Simulation summary

hexagonal BaMnCO3F2 (#176) (without spin polarization) was studied in hybrid DFT (HSE06) (remark: doubtful: it includes the strain energy of another functional's geometry), where its energy difference ΔE with respect to the ferromagnetically initialised state equals 4982 meV per Mn atom.

triclinic Ta3VAu2 (#1) was studied in hybrid DFT (HSE06), where its V/N equals 16.9 Å^3/atom.

monoclinic ordered GeSe0.75Te0.25 (#6) (-0.8% uniaxial deformation along [010]) was studied in r²SCAN+rVV10, where its computed band gap Eg equals 0.76 eV.

monoclinic ScBr2I (#12) ((001) in-plane biaxial strain of -1.2%) was studied in DFT (r2SCAN), where its electron effective mass equals 1.36 m_e.

Within DFT (r2SCAN), monoclinic Na6AsPS8 (#6) is found to have an a of 6.742 Å, a length of lattice vector b of 8.497 Å, a c-axis lattice parameter of 7.323 Å, a ρ of 1.981 g/cc, a ⟨dNN⟩ of 2.328 Å and a conventional-cell β of 90.45 °.

Within SevenNet-l3i5 (machine-learned potential), tetragonal Ta3HfO8 (#139) is found to have a lowest Γ-point phonon frequency excluding acoustic modes (imaginary reported as negative) of -196.2 1/cm.

Within GLLB-SC, monoclinic AgCd2AlSe4 (#8) is found to have a computed minimum direct band gap of 1.275 eV.

Within HSE12, cubic BaBiN3 (#221) is found to have a V/N of 16.3 Å^3/atom.

When Ag2CO3 (P21/m) is measured, a = 4.852, b = 9.549, c = 3.254 Å (295 K, synchrotron X-ray powder diffraction, on the paper's own axes). When unstrained Ag2CO3 (P21/m) is measured, the density is 6077 kg/m³ (298 K). Within hybrid DFT (HSE06), monoclinic Ag2CO3 (-1% uniaxial deformation along [001]) is found to have an a of 3.427 Å, a length of lattice vector b of 9.703 Å, a c-axis lattice parameter of 4.925 Å, a ρ of 5.631 g/cc, a ⟨dNN⟩ of 1.590 Å and a minimum first-shell coordination distance d_min of Ag of 2.202 Å.

rhombohedral As2Ge3S3Te3 (#160) was studied in rVV10, where its V/N equals 25.5 Å^3/atom.

In the lab, GaP (F-43m) shows a volume of 20.24 Å³/atom (diffraction). 2H-GaP was studied in hybrid DFT (HSE06), where its V/N equals 20.3 Å^3/atom.

tetragonal CaMgSb2 (#139) was studied in DFT (r2SCAN), where its lowest Γ-point phonon frequency excluding acoustic modes (imaginary reported as negative) equals -100.7 1/cm.